DFT results

ordered CuIn₀.₅Ga₀.₅Te₂ in #82, external pressure of 8 GPa
functional: HSE06
calculated smallest direct gap: 1.672 eV
measured: CuIn0.5Ga0.5Te2 (alloy, I-42d): band gap 1.27 eV (film, optical absorption)

CdHgSTe in Cm, +2.4% shear strain between [010] and [001]
functional: r2SCAN
lowest optical phonon at the zone centre (negative if imaginary): 18.98 cm⁻¹

cadmium gallate in #111
functional: SevenNet-0 (machine-learned potential)
volume: 14.7 Å³/atom

NaAgYInI₆ in #146
functional: PBEsol
volume: 37.9 Å³/atom

Sr₂Zn₃NiSi₄N₂ in #21
functional: r2SCAN
density of states within about 0.4 eV of the Fermi level: 0.225 states/eV per atom
highest zone-centre vibration of the computed cell: 979.1 cm⁻¹
energy of mixing from SrNi2Si2N and SrZn2Si2N in the I4/mmm structure: -13.09 meV/atom

B1 gallium phosphide
functional: HSE06
volume: 16.7 Å³/atom
measured: GaP (F-43m): volume 20.24 Å³/atom (diffraction)

Sr₂PtAu in #123
functional: HSE06
bulk modulus: 45 GPa

TlSiS₃ in #162, ε_biax = +0.5% in the (0001) plane
functional: rVV10
lowest optical phonon at the zone centre (negative if imaginary): 22.96 cm⁻¹